Eu1 In3 Mg1 Pd1 (space group P21/m, no. 11) by PBE+U → atomic volume 24.8 Å^3/atom
LaGaO3 (lanthanum gallium oxide) (space group Pm-3m, no. 221) by GGA-PBEsol → atomic volume 11.6 Å^3/atom; vs experiment: LaGaO3 (Pnma): volume = 11.74 Å³/atom (diffraction)
In6 S1 Si1 (space group P-6m2, no. 187) by GGA-PBE → atomic volume 30.8 Å^3/atom
Cu1 Ga1 O8 W2 (space group P2, no. 3), biaxially strained by +3% in the (001) plane by GGA-PBEsol → atomic volume 11.0 Å^3/atom
ordered Mg0.4Zn0.6O (space group R3m, no. 160), under 1.5 GPa by rigid-ion Morse (force field) → atomic volume 11.7 Å^3/atom
Cu1 Pd2 Sn1 (space group P-6m2, no. 187) by LAK → atomic volume 19.5 Å^3/atom
Co1 Rh1 Ru1 Ta1 (space group Pmmm, no. 47), under 7.5 GPa by r²SCAN+rVV10 → atomic volume 13.2 Å^3/atom
Cd3 Se1 Te2 (space group P3m1, no. 156), under 4.5 GPa by PBE+D3 → atomic volume 30.4 Å^3/atom
Ga1 O3 Sc1 (space group R3c, no. 161), under 2.5 GPa by CHGNet 0.3.0 (machine-learned potential) → atomic volume 10.8 Å^3/atom
ordered Ga0.5Al0.5P (space group Cm, no. 8), Cm configuration, 44% heteroatomic pairs by MACE-MPA-0+D3(BJ) (machine-learned potential) → atomic volume 20.3 Å^3/atom
CoCu (space group P-6m2), -2.4% biaxial strain in the (11-20) plane by SevenNet-l3i5 (machine-learned potential) → atomic volume 11.2 Å^3/atom
ordered W0.5Mo0.5Si2 (space group I41/amd, no. 141) by r²SCAN → atomic volume 13.4 Å^3/atom